DFT results

DFT (PBEsol) run on FePtNi [P3m1], (11-20) surface, 6.6 Å film finished: computed band gap = 0.0 eV
DFT-LDA run on monoclinic MgSc3In3HfO12 [C2, no. 5] finished: computed band gap = 2.4 eV
HSE06 hybrid DFT run on orthorhombic InBAlAs3 [Imm2, no. 44] finished: computed band gap = 0.9 eV
HSE06@PBE run on monoclinic HgZn5Te6 (mercury zinc telluride) [Cm, no. 8] finished: computed band gap = 1.6 eV
DFT (PBEsol) run on trigonal intermetallic CoAgCu2Al6(11-20) slab [P3m1, no. 156], 4.1 Å thick layer finished: computed band gap = 0.0 eV
HSE06@PBE run on orthorhombic ZnGeN2(100) slab [Pna21, no. 33], 11.0 Å thick layer finished: computed band gap = 2.2 eV; vs lab value: bulk ZnGeN2 (Pna21): band gap = 3.4 eV (direct)
r2SCAN meta-GGA run on monoclinic MgZn4O5 (magnesium zinc oxide) [C2/m, no. 12], (100) facet, 13.0 Å thick layer (remark: doubtful: the gap is so narrow that the bands may be crossed or inverted) finished: computed band gap = 0.1 eV; vs lab value: Mg0.2Zn0.8O (wurtzite, P63mc): band gap = 3.58 eV (film, 300 K, UV-Vis transmittance and reflectance)
PBE0@PBE run on hexagonal Rb2CO3(10-11) slab [P63/mcm, no. 193], 4.1 Å thick layer finished: computed band gap = 4.9 eV
DFT (PBE) run on LaSi [Cmcm], (100) surface, 9.2 Å film finished: computed band gap = 0.0 eV; vs lab value: bulk LaSi (Pnma): band gap = 0 eV (a metal, no gap)
optB88-vdW run on cubic VNiSi (vanadium nickel silicide) [F-43m, no. 216], (110) facet, 9.7 Å thick layer finished: computed band gap = 0.0 eV
DFT-LDA run on tetragonal intermetallic TaRu2Al(110) slab [P4/mmm, no. 123], 4.4 Å thick layer finished: computed band gap = 0.0 eV
DFT (PBEsol) run on hexagonal intermetallic Mg10CdPb [P-62m, no. 189] finished: computed band gap = 0.0 eV
PBE+D3 run on tetragonal CuSe (copper selenide) [P4/nmm, no. 129], 2D sheet, 1L finished: computed band gap = 0.0 eV
DFT (PBEsol) run on InAlNSb [P3m1], (11-20) surface, 3.9 Å film finished: computed band gap = 1.5 eV
DFT (PBE) run on MnFeNi [I4mm], (110) surface, 6.9 Å film (remark: not the ground state) finished: computed band gap = 0.0 eV
r2SCAN meta-GGA run on chalcopyrite-type ZnSnSb2(110) slab, 8.9 Å thick layer finished: computed band gap = 0.2 eV; vs lab value: bulk ZnSnSb2 (chalcopyrite, I-42d): band gap = 0.4 eV (298 K)